Calculated properties

Within mBJ, Na2Sb2TeSe3 in Pm (-3% biaxial strain in the (001) plane) is found to have a computed band gap of 1.4 eV.
BaFe2S3 in Cmcm was studied in PBEsol, where its computed band gap equals 0.0 eV. When it is measured, the band gap is 0.16 eV (Arrhenius fit of resistivity).
Within HSE06@PBE, K2AgSbBr6 in Fm-3m is found to have a computed band gap of 1.5 eV.
Within PBEsol, BaCaHf2O6 in Pmm2 (at 6 GPa) is found to have a computed band gap of 3.7 eV.
InTe in P6_3/mmc was studied in r2SCAN+D3(BJ), where its computed band gap equals 0.7 eV. In experiments on InTe (P63/mmc), the band gap is 1.8 eV (film, 2 layers, scanning tunnelling spectroscopy).
Within optB88-vdW, PbLuAsI2 in P-6m2 is found to have a computed band gap of 0.8 eV.
Within HSE06@PBE, ordered ZnSe0.2Te0.8 in Imm2 (biaxial ε_∥ = +2.25%, (001) plane) is found to have a computed band gap of 1.8 eV.
Ca3ZnF8 in Cmmm was studied in AM05, where its computed band gap equals 5.4 eV.
Within HSE06@PBE, SiGe in P3m1 is found to have a computed band gap of 0.7 eV. Measurements on Si0.5Ge0.5 (alloy, amorphous) find an optical gap of 1.43 eV (film, hydrogenated a-Si,Ge:H, about 50 at.% Ge, magnetron sputtered, Tauc plot).
Within mBJ, ordered Ge1.5Sn1.5N4 in Pm is found to have a computed band gap of 1.9 eV.
Au3KS2 in C2/m (uniaxial [001] strain of +2.25%, laterally clamped) was studied in PBE (remark: doubtful: it relaxed to a cell whose proportions differ from the given one's by over 8%), where its computed band gap equals 1.3 eV.
YNbO4 in P-4m2 was studied in LDA, where its computed band gap equals 1.6 eV. In experiments on YNbO4 (C2/c), the band gap is 4.4 eV (transmittance).